Crystal	Space group	Method	Energy of formation [eV per atom]	lab value
triclinic Pd8BiSe2 (palladium bismuth selenide)	P-1	r²SCAN	-0.20	-
KAgTcBr6	P-31c	r2SCAN+rVV10	-0.84	-
monoclinic Th2BeSiC	P21/m	r²SCAN	-0.59	-
Ir2InGa2	I4/mmm	r²SCAN	-0.34	-
HfCuZn	P-62m	r²SCAN	-0.26	-
orthorhombic Sr2Pd6PTe	Pmmn	r²SCAN	-0.76	-
orthorhombic RaYb2CoO5 (radium ytterbium cobalt oxide)	Immm	r2SCAN+U	-2.85	-
tetragonal Sr-La-Zn compound SrLa3Zn4	P4/mmm	r²SCAN	-0.28	-
orthorhombic BaB2O4	Imma	r²SCAN	-2.87	-
tetragonal Y-Au-Al compound Y5Au4Al	P4/mmm	r²SCAN	-0.82	-
trigonal CuInS2 (copper indium sulfide)	P3m1	r²SCAN	-0.56	CuInS2 (I-42d): formation enthalpy -222 kJ/mol (give or take 0.034, from 902 to 1,110 K, by Knudsen-cell mass spectrometry)
NiRhPd14	Amm2	r²SCAN	0.03	-
Mg2Cu2Au3	Cmmm	r²SCAN	-0.29	-
tetragonal Ti2Mn2Rh2GaAl	P-4m2	r²SCAN	-0.63	-
orthorhombic CaSn2Te3 (calcium tin telluride)	Immm	r2SCAN+rVV10	-0.80	-
tetragonal C6H5F	P43212	r2SCAN+rVV10	-0.20	-